At the GGA-PBEsol level, tetragonal VZnZr2 (P4/mmm, #123) (remark: without LO-TO splitting) shows a highest phonon wavenumber at q = 0 (without LO–TO splitting) of 222 cm-1.

According to MACE-MPA-0 (machine-learned potential), tetragonal Ag2Al2La (I4/mmm, #139) (remark: without LO-TO splitting) has a highest phonon wavenumber at q = 0 (without LO–TO splitting) of 296 cm-1.

According to r²SCAN, orthorhombic Al3Pt5 (Cmmm, #65) (remark: without LO-TO splitting) has a highest phonon wavenumber at q = 0 (without LO–TO splitting) of 374 cm-1.

According to GGA-PBEsol, tetragonal Ag2RuZr (P4/mmm, #123) (remark: without LO-TO splitting) has a highest phonon wavenumber at q = 0 (without LO–TO splitting) of 212 cm-1.

At the PBEsol+D3 level, cubic ordered Mg0.75Hg0.25Te (P-43m, #215) (pressurized to 4 GPa) (remark: without LO-TO splitting) shows a highest phonon wavenumber at q = 0 (without LO–TO splitting) of 314 cm-1.

According to DFT-LDA, rutile O2Pb (biaxially strained by +1.5% in the (110) plane, cell otherwise fixed) (remark: without LO-TO splitting) has a highest phonon wavenumber at q = 0 (without LO–TO splitting) of 630 cm-1. In experiments on unstrained O2Pb (P42/mnm), the highest zone-centre phonon is 653 cm⁻¹ (Raman).

At the HSE level, GeSe2 (Pa-3) (on the lattice of PbSe2) (remark: without LO-TO splitting) shows a highest phonon wavenumber at q = 0 (without LO–TO splitting) of 261 cm-1.

At the HSE06+D3(BJ) level, monoclinic ordered AlTe0.25Se0.5S0.25 (Pm, #6) (remark: without LO-TO splitting) shows a highest phonon wavenumber at q = 0 (without LO–TO splitting) of 481 cm-1.

According to GGA-PBEsol, monoclinic HfO2 (shear strain of +2.25% between the [001] and [010] directions) (remark: without LO-TO splitting) has a highest phonon wavenumber at q = 0 (without LO–TO splitting) of 757 cm-1. In experiments on unstrained HfO2 (P21/c), the highest zone-centre phonon is 773 cm⁻¹ (Raman scattering).

According to r²SCAN, tetragonal AlAs4Ga2Y (I-42m, #121) (remark: without LO-TO splitting) has a highest phonon wavenumber at q = 0 (without LO–TO splitting) of 336 cm-1.

At the PET-OMAD-S (machine-learned potential) level, VBiO5 (C2/c) (on the lattice of VSbO5) (remark: without LO-TO splitting) shows a highest phonon wavenumber at q = 0 (without LO–TO splitting) of 886 cm-1.

At the DFT-LDA level, L21 InNi2Ti (remark: without LO-TO splitting) shows a highest phonon wavenumber at q = 0 (without LO–TO splitting) of 227 cm-1.

At the GGA-PBEsol level, monoclinic LiN3 (C2/m, #12) (remark: without LO-TO splitting) shows a highest phonon wavenumber at q = 0 (without LO–TO splitting) of 2235 cm-1. Measurements on it find a highest zone-centre phonon of 2092 cm⁻¹ (infrared-active asymmetric azide stretch).

At the PET-OMat-S+D3(BJ) (machine-learned potential) level, monoclinic ordered SbTeI0.75Cl0.25 (Cm, #8) (remark: without LO-TO splitting) shows a highest phonon wavenumber at q = 0 (without LO–TO splitting) of 193 cm-1.

According to r²SCAN, trigonal C4PtSi4Sn (P3m1, #156) (remark: without LO-TO splitting) has a highest phonon wavenumber at q = 0 (without LO–TO splitting) of 916 cm-1.

At the r²SCAN level, cubic CdLaMgSc (F-43m, #216) (remark: without LO-TO splitting) shows a highest phonon wavenumber at q = 0 (without LO–TO splitting) of 211 cm-1.

According to SevenNet-l3i5 (machine-learned potential), tetragonal HfNiRh2 (P4/mmm, #123) (remark: without LO-TO splitting) has a highest phonon wavenumber at q = 0 (without LO–TO splitting) of 234 cm-1.

According to r²SCAN, monoclinic ordered Sr0.5Ca0.5YAu2Zn2 (C2/m, #12) (under biaxial strain of +1.2% in the (001) plane) (remark: without LO-TO splitting) has a highest phonon wavenumber at q = 0 (without LO–TO splitting) of 183 cm-1.

At the HSE level, cubic Fe2MnSi (Fm-3m, #225) (remark: doubtful; without LO-TO splitting) shows a highest phonon wavenumber at q = 0 (without LO–TO splitting) of 519 cm-1.

At the GGA-PBEsol level, Ti5Zn (P4/mmm) (remark: without LO-TO splitting) shows a highest phonon wavenumber at q = 0 (without LO–TO splitting) of 248 cm-1.

According to GGA-PBEsol, monoclinic Ag5Ba2S6Y (C2/m, #12) (under biaxial strain of +0.5% in the (010) plane) (remark: without LO-TO splitting) has a highest phonon wavenumber at q = 0 (without LO–TO splitting) of 325 cm-1.

According to SevenNet-0 (machine-learned potential), tetragonal AlCo2Ti (P4/mmm, #123) (remark: without LO-TO splitting) has a highest phonon wavenumber at q = 0 (without LO–TO splitting) of 295 cm-1.

According to r²SCAN, CuO (P42/mmc) (remark: without LO-TO splitting) has a highest phonon wavenumber at q = 0 (without LO–TO splitting) of 537 cm-1. Measurements on CuO (monoclinic tenorite, C2/c) find a highest zone-centre phonon of 633.5 cm⁻¹ (powder, in situ Raman).

According to DFT-LDA, tetragonal Cl6PoRb2 (I4/m, #87) (remark: without LO-TO splitting) has a highest phonon wavenumber at q = 0 (without LO–TO splitting) of 286 cm-1.